Computed values

compound & space group & case & theory & remark & result & measured \\
\hline
hexagonal Cs₂Se & No. 194 & external pressure of 1 GPa & r²SCAN & - & volume 40 Å³ per atom & - \\
tetragonal SnTiBa₂O₆ & No. 123 & uniaxial strain ε = +2.4% along [001] & SevenNet-0 (machine-learned potential) & - & volume 14 Å³ per atom & - \\
Fe7W & Im-3m & - & r²SCAN & doubtful: it includes the strain energy of another functional's geometry & energy of formation 0.1 eV per atom & - \\
trigonal GaInN₂ & No. 156 & - & PET-OMAD-S+D3(BJ) (machine-learned potential) & - & lowest optical phonon at the zone centre (negative if imaginary) 99.94 cm⁻¹ & - \\
CuAu-I ordered InGaAs2 & P-4m2 & - & GGA-PBE & - & lattice constant a 4.214 Å; lattice constant c 5.996 Å; density 5.215 g/cm³; mean distance to the nearest neighbour 2.554 Å & - \\
tetragonal Zr₂SrBaO₆ & No. 123 & - & DFT-LDA & doubtful: it includes the strain energy of another functional's geometry & energy of formation -3.9 eV per atom & - \\
trigonal InSc₂N₃ & No. 164 & - & GGA-PBE & - & volume 12 Å³ per atom & - \\
sphalerite (ZnS) & - & - & PW91 & doubtful: it includes the strain energy of another functional's geometry & energy relative to the P3m1 structure -1.01 meV/atom & - \\
B2 RuSc & - & - & DFT-LDA & - & density of states within about 0.2 eV of the Fermi level 0.897 states/eV per atom; mean Fermi velocity 5.327 10⁵ m/s & - \\
rhombohedral Al₂GaInS₆ & No. 146 & - & PBE0@PBE & - & calculated band gap 2.9 eV & - \\
β-Zr₂N₂S & - & uniaxial strain ε = +3% along [11̄00] & DFT-LDA & - & volume 14 Å³ per atom & unstrained Zr2N2S (P63/mmc): volume 14.47 Å³/atom (diffraction) \\
orthorhombic NaCsCl₂ & No. 63 & - & PBE0@PBE & - & calculated band gap 6.9 eV & - \\